Lu2O2S (P-3m1): calculated and measured properties

Lattice constant c
- calculated, DFT (r2SCAN): 6.479 Å
- calculated, DFT-PBE: 6.482 Å
- calculated, hybrid DFT (HSE06): 6.496 Å
- calculated, DFT-PBEsol: 6.436 Å
- experiment: 6.489 Å (powder XRD)
- experiment: 6.486 Å (La2O3 type)
- experiment: 6.47 Å (hexagonal)